DFT results

At the r2SCAN+rVV10 level, NbN [Fm-3m, no. 225] shows a volume per atom of 11.0 Å3/atom. In experiments on it, the volume is 10.50 Å³/atom (diffraction).
At the DFT-LDA level, Co4GePb [P-6m2, no. 187] (remark: doubtful: it includes the strain energy of another functional's geometry) shows an E_f of 0.28 eV atom⁻¹.
According to r2SCAN meta-GGA, Ca2ZrTiO6 [Fm-3m] (remark: doubtful: it includes the strain energy of another functional's geometry) has an E_f of -3.43 eV atom⁻¹.
According to GGA-PBEsol, Sc2In2Al3N7 [R3m] (+1.5% biaxial strain in the (0001) plane) has a volume per atom of 10.6 Å3/atom.
At the MACE-MPA-0 (machine-learned potential) level, pyrite-type FeSe2 shows a lowest q = 0 optical phonon frequency ν_opt (minus sign if imaginary) of 122.8 cm⁻¹.
At the revPBE level, pyrite-type IrO2 (remark: doubtful: it includes the strain energy of another functional's geometry) shows an E_f of -0.47 eV atom⁻¹. As measured, IrO2 (P42/mnm) has a formation enthalpy of -241.5 kJ/mol (298 K).
At the GLLB-SC level, tetragonal PbTiO3 [P4mm, no. 99] ((100) plane strained biaxially by +2.4%, remaining dimensions unchanged) shows a calculated VBM–CBM gap of 3.54 eV.
At the GGA-PBE level, a freestanding sheet of SnZrF6 (under an in-plane biaxial strain of +0.5%) shows a total energy per atom referenced to zero strain of -0.088 meV/atom and an average in-plane stress σ_2D (+ tensile, − compressive) of 0.301 N/m.
According to GGA-PBEsol, HgIn [R-3m, no. 166] ((0001) plane strained biaxially by +2.4%, remaining dimensions unchanged) (remark: without LO-TO splitting) has an ω_max(Γ) of 118 cm⁻¹.
At the MEAM (force field) level, Cu [Fm-3m, no. 225] (external pressure of 7.5 GPa) shows a volume per atom of 11.3 Å3/atom. Experimentally, Cu (Fm-3m) at ambient pressure has a volume of 11.49 Å³/atom (180 K, diffraction).
At the r2SCAN meta-GGA level, 15R-ZnS [R3m] shows a relative energy E_rel (reference: P63mc structure) of 0.34 meV/atom.
According to SevenNet-0 (machine-learned potential), L12 Pt3Ni has an aggregate compressional wave velocity V_P of 4.232 km/s, a polycrystalline transverse sound velocity of 1.891 km/s and a Debye temperature (elastic) of 260.2 K.